Task: estimate the r2SCAN meta-GGA result for CdSiN₂ (Pna2₁).
Answer: volume 11.8 Å³/atom

Task: estimate the r2SCAN+rVV10 result for RbCd2Cl5 (Cmcm).
Answer: volume 26.1 Å³/atom

Task: estimate the r2SCAN meta-GGA result for Ni₁₅NbSi₂₄ (P3m1).
Answer: volume 13.2 Å³/atom

Task: estimate the HSE06 hybrid DFT result for CaW2O6 (Pnma).
Answer: volume 12.8 Å³/atom

Task: estimate the r2SCAN meta-GGA result for Sc₅SbTe₅ (C2/m).
Answer: volume 27.4 Å³/atom

Task: estimate the r2SCAN+rVV10 result for AlGeSe (R3̄m).
Answer: volume 24.2 Å³/atom

Task: estimate the r2SCAN+rVV10 result for Bi₈Ga₁₅CoP₈ (C2).
Answer: volume 24.8 Å³/atom

Task: estimate the r2SCAN meta-GGA result for Zr3GeC (Cmcm).
Answer: volume 17.5 Å³/atom

Q: What does r2SCAN+rVV10 give for ZnCd₂Te₃ (Cc)?
A: The volume is 32.3 Å³/atom.

Task: estimate the r2SCAN meta-GGA result for SnHf₂ (P6₃/mmc).
Answer: volume 21.3 Å³/atom

Q: What does DFT (PBEsol) give for Heusler InTiNi₂?
A: The volume is 13.8 Å³/atom.

Q: What does r2SCAN meta-GGA give for Zn₂GeSe₄ (I4̄2m)?
A: The volume is 24.5 Å³/atom.

Task: estimate the r2SCAN meta-GGA result for Rh₈Ni₂₄La₃₂H (Fmm2) (non-spin-polarized).
Answer: volume 22.7 Å³/atom

Task: estimate the r2SCAN+rVV10 result for CsAsSe₃ (P2₁/c).
Answer: volume 33.9 Å³/atom

Q: What does r2SCAN meta-GGA give for Zn₂AuMg (Fm3̄m)?
A: The volume is 15.7 Å³/atom.

Experimentally, CdS (F-43m) has a volume of 24.81 Å³/atom (diffraction).
Q: What does r2SCAN meta-GGA give for rock salt CdS (Fm3̄m)?
A: The volume is 20.3 Å³/atom.

Q: What does r2SCAN meta-GGA give for Cu3VTe2Se2 (Cmm2)?
A: The volume is 23.7 Å³/atom.

Task: estimate the r2SCAN meta-GGA result for PdAs2O6 (P-31m).
Answer: volume 10.6 Å³/atom

Task: estimate the HSE06 hybrid DFT result for Ba7CaGe8O24 (P1).
Answer: volume 16.8 Å³/atom

Q: What does r2SCAN meta-GGA give for GaBa₂GeP (P2₁/m)?
A: The volume is 32.7 Å³/atom.

Task: estimate the r2SCAN meta-GGA result for InCdPSe (R3m).
Answer: volume 27.2 Å³/atom

Q: What does r2SCAN meta-GGA give for Y₂CaTe₄ (P2/m)?
A: The volume is 34.9 Å³/atom.

Q: What does r2SCAN meta-GGA give for Al16Ti7TaO40 (Fmm2)?
A: The volume is 10.2 Å³/atom.

Task: estimate the r2SCAN+rVV10 result for CdSb₂O₆ (P3̄1m).
Answer: volume 12.7 Å³/atom